Calculations on CoGaB2O6 (R-3) with HSE06 yield a calculated widest gap near the Fermi level of 4.277 eV and a calculated gap between filled and empty levels of 4.277 eV.

With PBEsol+D3(BJ), we obtain for a Si dopant on a P site in alpha-SrGeP2O8 (1 in 8) a calculated widest gap near the Fermi level of 4.145 eV and a calculated gap between filled and empty levels of 0.047 eV.

With r2SCAN+D3(BJ), we obtain for a P dopant on a Se site (site 3 of 7) in ordered GaTe0.125Se0.875 (P1) (1 in 14) (remark: doubtful: the moment doesn't fit the electron count, so bands are partly filled on this k-mesh) a calculated widest gap near the Fermi level of 0.868 eV and a calculated gap between filled and empty levels of 0.000 eV.

With HSE06, we obtain for YTlP2Se6 (P2_1) a calculated widest gap near the Fermi level of 2.229 eV and a calculated gap between filled and empty levels of 2.229 eV.

Calculations on a C dopant on a N site (4-fold site) in Li4Ca3Si2N6 (C2/m) (1 in 12) with r2SCAN yield a calculated widest gap near the Fermi level of 1.805 eV and a calculated gap between filled and empty levels of 0.657 eV.

With HSE06, we obtain for TlCu2InCl6 (R-3) a calculated widest gap near the Fermi level of 2.816 eV and a calculated gap between filled and empty levels of 2.816 eV.

In the lab, undoped Cd2P3I (C2/c) shows a band gap of 1.74 eV (powder). Calculations on Te substituting for I in Cd2P3I (C2/c) (1 in 6) with PBEsol yield a calculated widest gap near the Fermi level of 0.957 eV and a calculated gap between filled and empty levels of 0.000 eV.

Calculations on Bi substituting for As in CaGa2As2 (P63/mmc) (6.25% Bi) with GW (G₀W₀@r2SCAN) yield a calculated widest gap near the Fermi level of 0.443 eV and a calculated gap between filled and empty levels of 0.443 eV.